First-principles data

Within GGA-PBEsol, LiZrPdGa (F-43m) is found to have a volume of 15.3 Å³/atom.
Within HSE06 hybrid DFT, indium(II) telluride (Fm-3m) ((111) plane strained biaxially by -1.2%) is found to have a volume of 29.8 Å³/atom. When unstrained InTe (Fm-3m) is measured, the volume is 29.22 Å³/atom (diffraction).